Formula & Space group & System & Method & Remark & Result & measured \\
\hline
YSc2InN4 & P4mm & - & MS0 & - & volume 13 Å³/atom & - \\
Cs3RbN6Br2 & P4 & - & AM05 & doubtful & hole mass (harmonic mean over directions) 3.222 m_e & - \\
BiSbS3 & P21/m & - & DFT (PBEsol) & - & lowest optical phonon at the zone centre (negative if imaginary) -33.17 cm⁻¹ & - \\
GaCu$_{3}$Zr$_{2}$ & R$\bar{3}$m & - & DFT (PBEsol) & - & density of states within about 0.2 eV of the Fermi level 1.011 states/eV per atom; spin polarisation near the Fermi level 35.79 %; shear modulus (Hill average) 63.30 GPa; Young's modulus (Hill average) 164.4 GPa; elastic constant C11 223.7 GPa; elastic constant C12 94.55 GPa & - \\
InAl5N4Sb2 & R3 & - & PET-OMat-S (machine-learned potential) & - & shear modulus (Hill average) 33.42 GPa; Young's modulus (Hill average) 87.88 GPa; elastic constant C11 146.5 GPa; elastic constant C12 61.12 GPa; elastic constant C13 42.23 GPa; elastic constant C33 131.4 GPa & - \\
SnAuZrHf$_{5}$ & Pmm2 & - & PET-OMat-S (machine-learned potential) & - & volume 21 Å³/atom & - \\
ordered Sc$_{0.75}$Ga$_{0.25}$N & Cmmm & (010) in-plane biaxial strain of -1.5% & SOGGA & - & energy relative to the unstrained cell 6.812 meV/atom; mean in-plane stress, positive in tension -6.903 GPa & - \\
HgCdBeSe$_{3}$ & Cm & - & DFT (PBEsol) & - & volume 24 Å³/atom & - \\
MgCd$_{3}$S$_{3}$Se & P3m1 & - & DFT (PBEsol) & - & theoretical smallest direct gap 1.026 eV & - \\
KB$_{2}$BiO$_{6}$ & R$\bar{3}$ & constrained to the KB$_{2}$SbO$_{6}$ lattice & DFT (PBEsol) & - & theoretical band gap 1.9 eV & - \\
Ga$_{4}$NAs$_{2}$P & P3m1 & - & PET-MAD-S 1.6 (machine-learned potential) & without LO-TO splitting & top optical phonon 597 cm-1 & - \\
Zn$_{3}$BeS$_{2}$Se$_{2}$ & R3m & - & r2SCAN meta-GGA & - & mean electron mass 0.19 m_e & - \\
Ba$_{3}$P$_{2}$O$_{2}$S$_{6}$ & P$\bar{3}$m1 & - & r2SCAN meta-GGA & - & lattice constant a 6.887 Å; lattice constant c 7.838 Å; density 3.602 g/cm³; mean distance to the nearest neighbour 2.059 Å & - \\
ScPdAs & F-43m & - & PET-OMat-S (machine-learned potential) & without LO-TO splitting & top optical phonon 224 cm-1 & - \\
GaIn$_{3}$Sc$_{3}$N$_{7}$ & R3m & (0001) in-plane biaxial strain of -0.5% & r2SCAN meta-GGA & without LO-TO splitting & top optical phonon 664 cm-1 & - \\
Y$_{3}$PTe$_{2}$ & P$\bar{3}$m1 & - & DFT (PBEsol) & without LO-TO splitting & top optical phonon 303 cm-1 & - \\
GaPV$_{2}$O$_{8}$ & C2/m & constrained to the AlGaV$_{2}$O$_{8}$ lattice & WC & - & density of states within about 0.4 eV of the Fermi level 0.385 states/eV per atom; spin polarisation near the Fermi level 95.92 %; largest spin moment on one atom 0.908 μB & - \\
RuMo$_{2}$Ti & Immm & - & r2SCAN+rVV10 & - & volume 15 Å³/atom & - \\
Ag$_{2}$CuC$_{3}$N$_{3}$Se$_{3}$ & Cm & - & SevenNet-0 (machine-learned potential) & - & energy of formation 0.2 eV/atom & - \\
Pd$_{2}$La$_{2}$PSbO$_{2}$ & P4mm & - & HSE06 hybrid DFT & - & energy of formation -2.0 eV/atom & - \\
Sn$_{6}$Cu$_{3}$NiCo$_{2}$ & R$\bar{3}$ & 16 GPa & r2SCAN meta-GGA & - & density of states within about 0.4 eV of the Fermi level 0.454 states/eV per atom & - \\
Li$_{5}$NaCl$_{3}$Br$_{3}$ & P1 & - & DFT (PBEsol) & doubtful & hole mass (harmonic mean over directions) 1.768 m_e & - \\
15R-ZnS & R3m & - & DFT (PBEsol) & without LO-TO splitting & top optical phonon 338 cm-1 & ZnS (F-43m): highest zone-centre phonon 277 cm⁻¹ (Raman scattering at room temperature) \\
CoRuTiP$_{2}$ & I$\bar{4}$m2 & - & MS1 & - & energy of formation -0.6 eV/atom & - \\